{"formula": "IrOs2Te6", "sg": "No. 62", "case": "compare: mixture", "xc": "RPBE against the same mixture relaxed again", "RPBE energy relative to the mixture of competing phases [meV per atom]": 13}
{"formula": "CZr2", "sg": "No. 136", "xc": "GGA-PBEsol", "ρ [g/cm^3]": 6.45, "E_hull (compound itself excluded from the hull) [meV per atom]": 72, "Fermi-level density of states [per eV per atom]": 0.69}
{"formula": "cryolite-type F6MnNa3", "lab value": "volume 12.55 Å³/atom (diffraction)", "xc": "r2SCAN+U", "mean atomic volume [Å3/atom]": 12.4}
{"formula": "C3Nb2Zr(01-12)", "sg": "No. 164", "xc": "r²SCAN", "surface formation energy [J m-2]": 1.60}
{"formula": "AgNO3(10-17)", "sg": "No. 161", "xc": "r2SCAN+rVV10", "remark": "may be polar", "surface formation energy [J m-2]": 0.46}
{"formula": "ordered Sr0.5Ca0.5BrF", "sg": "No. 99", "xc": "r2SCAN+rVV10", "magnetic moment per atom [μB/atom]": 0.00}
{"formula": "ordered Rb0.5K0.5Te", "sg": "No. 55", "xc": "r2SCAN+rVV10", "ρ [g/cm^3]": 4.26, "E_hull (compound itself excluded from the hull) [meV per atom]": 31, "E_coh per atom [eV atom⁻¹]": 2.68}
{"formula": "AlAsTeZn", "sg": "No. 31", "xc": "MPB, on r2SCAN with the gap of HSE06", "minimum pitch between two waveguides at 633 nm [nm]": 530}
{"formula": "NiTaN2", "sg": "C2/m", "xc": "r²SCAN", "heat of formation [eV atom⁻¹]": -0.64}
{"formula": "chalcopyrite CuAlS2", "sg": "I-42d", "lab value": "volume 18.57 Å³/atom (diffraction)", "xc": "HSE", "mean atomic volume [Å3/atom]": 18.7}
{"formula": "Rb2Sb6Sn2Zn3", "sg": "No. 217", "case": "temperature: 600, bands: hse06, carriers: holes, doping: 19", "xc": "strained cells' levels (r2SCAN, without spin-orbit coupling)", "deformation potential constant for holes [eV]": 3.5}
{"formula": "Li4C4Bi", "sg": "R-3m", "xc": "r²SCAN", "heat of formation [eV atom⁻¹]": -0.23}
{"formula": "AlLu3O9SiSr", "sg": "No. 14", "case": "temperature: 300", "xc": "Boltzmann equation in r2SCAN", "average frequency-normalised phonon broadening at 300 K at the r2SCAN level [%]": 2.8, "coherence fraction κC/(κP + κC) at 300 K from r2SCAN BTE calculations [%]": 28.00}
{"formula": "Co3Ge5Li3Ni2Ti5", "sg": "No. 119", "case": "temperature: 600, bands: hse06, doping: 21", "xc": "Boltzmann transport with scattering in proportion to the density of states (r2SCAN's bands fitted to HSE06's, with spin-orbit coupling)", "n-type Seebeck coefficient S (n = 10²¹ cm⁻³, T = 600 K, τ⁻¹ ∝ DOS) [μV/K]": -76, "Seebeck coefficient at 600 K and a hole concentration of 10²¹ cm⁻³ with a scattering rate proportional to the density of states [μV/K]": 199}
{"formula": "BLi", "sg": "No. 166", "case": "spin-orbit: if heavy", "xc": "r²SCAN", "electron-phonon-coupling-weighted log-average phonon energy [meV]": 28.0, "defect-free London length λL calculated with r2SCAN, including the spin-orbit correction if any [nm]": 58, "r2SCAN superconducting coherence length in the clean limit, including any spin-orbit correction [nm]": 83, "spread of the SC gap Δ(k) over the FS (r2SCAN, incl. any SOC correction) [%]": 200, "λ⟨ω²⟩ (r2SCAN, with any SOC correction) [meV²]": 2415}
{"formula": "PbZnO2", "sg": "Pnma", "xc": "HSE", "magnetic moment per atom [μB/atom]": 0.00}
{"formula": "AlB2-type CaSi2(10-11)", "xc": "r²SCAN", "work function Φ [eV]": 3.89}
{"formula": "Si6As8Se3", "sg": "P3m1", "xc": "r2SCAN+D4", "shear modulus μ [GPa]": 20, "Young's modulus E [GPa]": 49}
{"formula": "O2Si(0 0 1)", "sg": "No. 5", "lab value": "O2Si (amorphous): ionisation energy 9.4 eV", "xc": "r²SCAN", "E_vac − E_VBM [eV]": 8.51}
{"formula": "Hf3OZr", "sg": "No. 8", "xc": "r²SCAN", "avg. imaginary dielectric constant from band-to-band transitions (800–2500 nm)": 36.8, "average C_abs/V of a small sphere in water (λ = 700–1350 nm) [μm² per μm³]": 4.7, "average C_abs/V of a small sphere in water (λ = 400–700 nm) [μm² per μm³]": 13.6}
{"formula": "Cd3GeLi2S2SeTe3", "sg": "No. 1", "xc": "G₀W₀@r2SCAN (with r2SCAN's spin-orbit coupling added)", "computed lowest direct energy gap at the G0W0 level including spin–orbit interaction [eV]": 2.11, "computed difference between the direct and fundamental band gaps (G0W0+SOC) [eV]": 0.00}
{"formula": "Co4Ge3Sb6Se3", "sg": "No. 148", "xc": "r²SCAN", "ρ [g/cm^3]": 7.09, "E_hull (compound itself excluded from the hull) [meV per atom]": 41, "E_coh per atom [eV atom⁻¹]": 3.53}
{"formula": "MnNi2S3", "sg": "No. 194", "xc": "r²SCAN", "K0 [GPa]": 99}
{"formula": "GdO6Ta3", "sg": "No. 182", "xc": "r²SCAN", "remark": "the magnetic order is undecided", "largest atom-resolved magnetic moment [μB]": 6.85, "Js [T]": 0.63, "ferromagnetic stabilization energy relative to the lowest competing magnetic order [meV per magnetic atom]": 0.0}